Computed values

compound; space group; system; method; remark; highest zone-center phonon [cm⁻¹]; experiment
LaRuGa; P4/nmm; -; PBEsol; without LO-TO splitting; 235; -
wurtzite AlN; P63mc; at 20 GPa; PET-OMAD-S (machine-learned potential); without LO-TO splitting; 782; AlN (F-43m): highest zone-centre phonon 646 cm⁻¹ (film, infrared spectroscopic ellipsometry)
VMoCSi; P3m1; -; PBEsol; without LO-TO splitting; 653; -
SrMg2Sb2; P-3m1; +2% biaxial strain in the (0001) plane; PBEsol; without LO-TO splitting; 235; -
Ti3Al; P63/mmc; at 1.5 GPa; PET-OMAD-S (machine-learned potential); without LO-TO splitting; 323; -
NbRhCo2; P4/mmm; -; MACE-MPA-0 (machine-learned potential); without LO-TO splitting; 223; -
ordered WGe0.5Si1.5; P4mm; -; PBEsol; without LO-TO splitting; 438; -
AlCu; P4/nmm; -; PBEsol; without LO-TO splitting; 359; -